formula  space group  functional  result  experiment
B11 TiAu  P4/nmm  PBE+D3  lattice constant a 3.302 Å; c-axis length 6.032 Å  a = 3.33 Å (TiCu type (B11), room-temperature phase)
rock-salt BaO  Fm-3m, cubic  HSE06+D3  lattice constant a 5.462 Å  a = 5.54 Å (NaCl type)
L12 Cu3Au  Pm-3m, cubic  DFT (r2SCAN)  isotropic shear modulus 51.5 GPa; isotropic modulus of elasticity E 140 GPa; isotropic Poisson's ratio 0.356; elastic tensor component C11 201 GPa; elastic tensor component C12 141 GPa; elastic tensor component C13 141 GPa  C11 = 190.7 GPa (fcc, single crystal, ordered), C12 = 138.3 GPa (single crystal); Cu3Au (fcc, Fm-3m): Young's modulus = 114.74 GPa (polycrystal)
Ca2CuO3  Immm  vdW-DF2  μ_spin(Cu) 0.29 μB  ordered moment = 0.09 μB (quasi one-dimensional corner-sharing Cu-O chain structure, single crystal, for Cu, zero-field muon spin relaxation)